DFT results

* Nb4WMo (space group P-3m1): DFT-PBEsol (remark: without LO-TO splitting) highest zone-center phonon 252 cm⁻¹
* CaO6WZn2 (space group R3): DFT-PBEsol elastic Debye temperature 447.5 K
* BaCoNiP2 (space group I-4m2): DFT-HSE06 transverse speed of sound in a polycrystal 2.982 km/s, elastic Debye temperature 374.6 K
* L12 HfPt3, -2.25% biaxial strain in the (001) plane: DFT-r2SCAN volume 15.7 Å³ per atom; vs observed: unstrained HfPt3 (P63/mmc): volume = 15.83 Å³/atom (diffraction)
* ThSi2-type Si2Y, -3% uniaxial strain along [100]: DFT-HSE06 lowest optical phonon at the zone centre (negative if imaginary) 101.7 cm⁻¹
* InZn2 (space group C2/m): DFT-PBEsol lowest optical phonon at the zone centre (negative if imaginary) 34.36 cm⁻¹
* AlBi2O6Sc (space group R3), +1.5% biaxial strain in the (0001) plane, other dimensions held: r2SCAN+D3(BJ) computed band gap 3.45 eV
* CFe2 (space group I4/mcm): DFT-HSE06 (remark: doubtful) lowest optical phonon at the zone centre (negative if imaginary) -406.8 cm⁻¹
* MoPt2-type VPt2 (space group Immm): PET-OMat-S (machine-learned potential) lowest optical phonon at the zone centre (negative if imaginary) 99.18 cm⁻¹
* As3BeCdSbSn2 (space group Cm): SevenNet-0 (machine-learned potential) volume 27.4 Å³ per atom
* HNbSe2 (space group R3m): SevenNet-0+D3(BJ) (machine-learned potential) volume 18.2 Å³ per atom
* AsIn5N2P2 (space group Imm2): DFT (LDA) volume 21.0 Å³ per atom